LDA run on common salt (NaCl) [R3m] finished: volume per atom = 31.6 Å³ per atom [observed: NaCl (Fm-3m): volume = 21.99 Å³/atom (293 K, diffraction)]
r2SCAN+U run on Mo2Tl3K2I11 [C2/m] finished: volume per atom = 46.1 Å³ per atom
r2SCAN+U run on TiFeRb2O4 [Cmc2_1] finished: volume per atom = 18.5 Å³ per atom
optB86b-vdW run on CdNH2I [Pmma] finished: volume per atom = 18.5 Å³ per atom